We ran GGA-PBEsol on monoclinic FeAsS (iron arsenide sulfide) [P2_1/c, #14] (+2% biaxial strain in the (100) plane) and found that its longest As bond length in the first coordination shell is 2.424 Å and its strain component in the direction normal to (100) is -0.621 %.
We ran PET-OMat-S (machine-learned potential) on tetragonal MgCd4S5 [I-4m2, #119] (remark: without LO-TO splitting) and found that its top zone-centre optical mode is 345 cm⁻¹.
When orthorhombic WMo3S8 [Pmm2, #25] is calculated with PET-OMAD-S+D3(BJ) (machine-learned potential), the bulk modulus B is 81 GPa.
We ran optB88-vdW on hexagonal NbMoSe2Te2 [P-6m2, #187] (-2% biaxial strain in the (0001) plane) and found that its DOS within ~0.2 eV of EF is 0.646 states/eV per atom, its strain energy is 9.982 meV/atom and its mean in-plane stress σ∥ (positive = tensile) is -3.288 GPa.
We ran SevenNet-l3i5 (machine-learned potential) on tetragonal SnSi4C5 [I-4, #82] (remark: without LO-TO splitting) and found that its top zone-centre optical mode is 745 cm⁻¹.
When trigonal YbMg2Bi2 [P-3m1, #164] (+2.4% biaxial strain in the (0001) plane) is calculated with GGA-PBE, the strain component in the direction normal to (0001) is -1.396 %.
We ran HSE on cuprite red copper oxide and found that its calculated smallest valence-to-conduction band gap at the same k-point is 1.956 eV. Measurements on it find a band gap of 2.1 eV (direct).
We ran GGA-PBEsol on In2AlAs3 [Pm] (+2.4% uniaxial strain along [100], other dimensions held) and found that its strain energy is 4.846 meV/atom and its uniaxial stress (tension positive) is 2.436 GPa.
We ran RPBE on a sheet of WSSe and found that its calculated smallest valence-to-conduction band gap at the same k-point is 1.727 eV.
When HfZr2SiO8 [Pm] is calculated with vdW-DF2, the heat of formation is -3.49 eV per atom.
We ran HSE on a sheet of PbSe and found that its calculated smallest valence-to-conduction band gap at the same k-point is 1.684 eV.
When monoclinic In3AlN4 [Pm, #6] (-3% biaxial strain in the (001) plane) is calculated with r²SCAN, the longest N bond length in the first coordination shell is 2.223 Å and the strain component in the direction normal to (001) is 2.597 %.
When rhombohedral Li6SbBi [R-3m, #166] is calculated with GGA-PBEsol, the electron effective mass is 0.33 m₀.
When Cu2NF [P-4m2] (+3% biaxial strain in the (001) plane) is calculated with PET-OMat-S (machine-learned potential), the strain energy is 8.245 meV/atom and the mean in-plane stress σ∥ (positive = tensile) is 3.609 GPa.
We ran r²SCAN on monoclinic HfZr4NbN6 [Cm, #8] (+1.5% biaxial strain in the (001) plane) and found that its calculated electronic band gap is 0.00 eV.
When FeCo2 [P-6m2] (-2.4% biaxial strain in the (0001) plane) is calculated with EAM (force field), the volume is 10.8 Å³/atom.
When MgZn3O4 [P3m1] (-1.2% biaxial strain in the (0001) plane) is calculated with GGA-PBEsol, the volume is 11.7 Å³/atom.
We ran r²SCAN on orthorhombic HfZrNb2O8 [C222, #21] and found that its volume is 13.7 Å³/atom.
We ran GGA-PBEsol on trigonal Cd2SSe [P3m1, #156] (at 1.5 GPa) and found that its calculated smallest valence-to-conduction band gap at the same k-point is 0.707 eV.
When orthorhombic Ag5AuIn2 [C222, #21] (-1.6% uniaxial strain along [010]) is calculated with GGA-PBEsol, the volume is 17.7 Å³/atom.
We ran GGA-PBEsol on tetragonal K2PtH4 [I4/mmm, #139] (-2.4% uniaxial strain along [100]) and found that its εs is 5.9.
When rhombohedral Sb [R-3m] (+2.25% biaxial strain in the (0001) plane) is calculated with DFT-LDA, the volume is 29.5 Å³/atom. In the lab, unstrained Sb (R-3m) shows a volume of 30.14 Å³/atom (diffraction).
When rhombohedral Sn5C4Ge [R3m, #160] is calculated with MACE-MPA-0 (machine-learned potential) (remark: doubtful: it includes the strain energy of another functional's geometry), the heat of formation is 0.70 eV per atom.
When Ba3In2O6 [I4/mmm] is calculated with HSE, the calculated smallest valence-to-conduction band gap at the same k-point is 2.838 eV.
We ran r²SCAN on BaAgAs [P63/mmc] and found that its ρ_calc is 6.363 g/cm^3, its average nearest-neighbor distance ⟨dNN⟩ is 2.946 Å, its unit-cell edge length a is 4.629 Å, its lattice parameter c is 9.005 Å and its average distance from the Ba site to its 12 nearest neighbors is 3.494 Å. In the lab, it shows a = 4.607, c = 8.915 Å (powder XRD).
We ran GGA-PBE on tetragonal BaNi2Bi2O [P4/mmm, #123] (remark: doubtful) and found that its DOS within ~0.2 eV of EF is 0.675 states/eV per atom.
When tetragonal Pt6InP [P4/mmm, #123] is calculated with GGA-PBE, the calculated electronic band gap is 0.00 eV.
When monoclinic LiNbO3 (lithium metaniobate) [Cc, #9] (at 12 GPa) is calculated with GGA-PBE, the calculated electronic band gap is 3.62 eV. Experiment gives LiNbO3 (R3c) at ambient pressure a band gap of 3.88 eV (UV absorption edge).
We ran GGA-PBE on monoclinic MgZnW2O8 [P2, #3] (+1% biaxial strain in the (001) plane) and found that its unit-cell edge length a is 4.785 Å, its b-axis lattice constant is 5.838 Å, its lattice parameter c is 4.947 Å, its ρ_calc is 7.034 g/cm^3, its average nearest-neighbor distance ⟨dNN⟩ is 1.893 Å and its shortest W nearest-neighbour distance is 1.809 Å.
We ran optB88-vdW on orthorhombic NbMo3 [Cmmm, #65] and found that its DOS within ~0.2 eV of EF is 0.532 states/eV per atom and its mean Fermi velocity ⟨vF⟩ is 7.039 10⁵ m/s.
We ran HSE on a two-dimensional (2D) nanosheet of SnSSe (remark: doubtful) and found that its EA is 4.84 eV.
When orthorhombic Cs2TaNbO6 [Pmm2, #25] (-2.4% biaxial strain in the (001) plane) is calculated with PET-MAD-S 1.6+D3(BJ) (machine-learned potential), the strain energy is 13.11 meV/atom and the mean in-plane stress σ∥ (positive = tensile) is -5.028 GPa.